Simulation summary

compound	space group	system	functional	calculated smallest direct gap [eV]	experimental value
Ca2TiPtO6	C2/m	biaxially strained by -1% in the (010) plane	DFT (PBEsol)	1.157	-
MgZn3O4	Pm	-	DFT-LDA	1.271	MgZn3O4 (alloy, P63mc): band gap = 3.83 eV (film, optical absorption)
Ge4S2SeTe	Pm	-2% uniaxial strain along [100]	HSE06@PBE	1.106	-
La2LuAlO6	P4/mmm	using the La2ScAlO6 cell parameters	DFT (PBE)	1.103	-
chlorargyrite (AgCl)	-	[110]–[001] shear strain: +2.25%	PBEsol0	4.649	unstrained AgCl (Fm-3m): smallest direct gap = 5.1 eV (roughly, at an unstated temperature, from the absorption edge)
Rb2PbO3	Cmc21	-	HSE06@PBE	2.671	-
Zr2SiN4	Pm	-	B3LYP	3.648	-
Hf3ZrO8	Amm2	-	optB88-vdW	4.517	-
ZnTe	F-43m	biaxially strained by +1% in the (001) plane	LDA (VWN)	1.010	unstrained ZnTe (F-43m): band gap = 2.26 eV
AlB2N3	C2/m	under 1 GPa	HSE06@PBE	4.527	-
6H-SiC	P63mc	started as P63mc (form 2)	rSCAN	3.569	SiC (3C, F-43m): smallest direct gap = 6.0 eV (298 K)
1T-HfS2	-	biaxially strained by -3% in the (0001) plane	GW (G0W0 from PBE)	2.448	-
ScZnAlO4	R3m	biaxially strained by +1% in the (0001) plane	HSE06 hybrid DFT	5.085	-
wurtzite ZnO	P63mc	-	HSE06@PBE	2.566	band gap = 3.37 eV (wurtzite)
SnSiS2F2	Pmn21	-	DFT-LDA	1.560	-
InGa2AlAs4	Cm	[001] axis strained uniaxially by -1.5%	HSE06 hybrid DFT	1.528	-